H2 Na2 Ni3 O10 P2 (C2/m) was studied in r2SCAN+U, where its ρ equals 3.82 g/cm³ and its ΔE vs. competing phases equals -7 meV/atom.
Within r2SCAN+U, Ba2 Ni1 O6 W1 (Fm-3m) is found to have an atomic volume of 13 Å³/atom. In the lab, it shows a volume of 13.12 Å³/atom (diffraction).
Al1 F1 O4 Sr3 (I4/mcm) was studied in r2SCAN, where its atomic volume equals 14 Å³/atom.
Within r2SCAN, the (012) face of Ga1 Sn1 Y2 (P2_1/m) is found to have an E_surf of 1.0 J/m2.